[HSE06 hybrid DFT] defect chalcopyrite cadmium indium telluride, uniaxial strain ε = +0.8% along [001]: theoretical band gap = 1.55 eV; vs experiment: unstrained CdIn2Te4 (I-4): band gap 1.2 eV (295 K, photocurrent spectroscopy)
[HSE06 hybrid DFT] TiSn2S3Se3, sheet, +1% uniaxial strain along a shortest lattice vector: theoretical band gap = 0.85 eV
[GW (G₀W₀@LDA)] wurtzite magnesium oxide: theoretical band gap = 5.95 eV; vs experiment: MgO (Fm-3m): band gap 7.8 eV
[WC] cubic perovskite lead metastannate (Pm-3m): theoretical band gap = 0.75 eV; vs experiment: PbSnO3 (Fd-3m): band gap 2.8 eV (powder, UV-vis diffuse reflectance)
[GGA-PBEsol] PtPdNi2Si4 (Pm), -1.2% biaxial strain in the (100) plane: theoretical band gap = 0.00 eV
[GW (G₀W₀@PBE)] NaZnCO3F (P-6m2): theoretical band gap = 4.54 eV
[HSE06 hybrid DFT] MgZnSn2O6 (R3): theoretical band gap = 3.54 eV
[GGA-PBE] sodium niobate (NaNbO3) (Amm2): theoretical band gap = 2.04 eV; vs experiment: NaNbO3 (Pbcm): band gap 3.28 eV (approximate)
[revPBE+D3(BJ)] zinc-blende germanium carbide: theoretical band gap = 1.82 eV
[GGA-PBE] PbHgSe2 (P-6m2), P = 0.5 GPa: theoretical band gap = 0.00 eV
[GFN1-xTB (tight binding)] PbGe9 (Imm2), -4.5% uniaxial strain along [100]: theoretical band gap = 0.00 eV
[GGA-PBE] SnGe (Pmm2), uniaxial [010] strain of -3%, laterally clamped: theoretical band gap = 0.00 eV
[PBEsol0] wurtzite cadmium selenide (P6_3mc), uniaxial [0001] strain of +2%, laterally clamped: theoretical band gap = 1.83 eV; vs experiment: unstrained CdSe (hexagonal, P63mc): band gap 1.74 eV
[HSE06 hybrid DFT] In3AlP3As (P3m1), uniaxial strain ε = +0.75% along [0001]: theoretical band gap = 1.33 eV
[HSE06@PBE] CdZnGeO4 (Imma), at the lattice parameters of CdZnSnO4: theoretical band gap = 1.89 eV
[GGA-PBE] GeSiO4 (P1), C2 order with 75% unlike pairs: theoretical band gap = 3.99 eV
[HSE06 hybrid DFT] LiAg3Cl4 (P-43m), (001) biaxial strain, ε = -3%: theoretical band gap = 3.40 eV
[DFT-LDA] GeBi2Sb2Te7 (P3m1), shear strain of +2.25% between the [1-100] and [0001] directions: theoretical band gap = 0.20 eV
[PW91] SnPbGeSi (Pmm2), (001) biaxial strain, ε = +3%: theoretical band gap = 0.00 eV
[WC] tantalum diselenide (TaSe2), freestanding sheet, uniaxial ΔL/L0 = -2% along the in-plane direction orthogonal to a shortest lattice vector: theoretical band gap = 0.00 eV
[HSE06@PBE] Cs2Pb2Br3I3 (Pmmm), at 1 GPa: theoretical band gap = 1.42 eV; vs experiment: Cs2Pb2Br3I3 (alloy, Pnma): band gap 2.17 eV (film, 295 K, optical absorption)
[GGA-PBEsol] tin monosulfide (SnS), freestanding sheet: theoretical band gap = 1.25 eV
[HSE06@PBE] orthorhombic barium chloride (Pnma), (100) biaxial strain, ε = +1.5%: theoretical band gap = 6.41 eV
[RPBE] WMoO6 (Amm2), uniaxial strain ε = +3% along [010]: theoretical band gap = 1.67 eV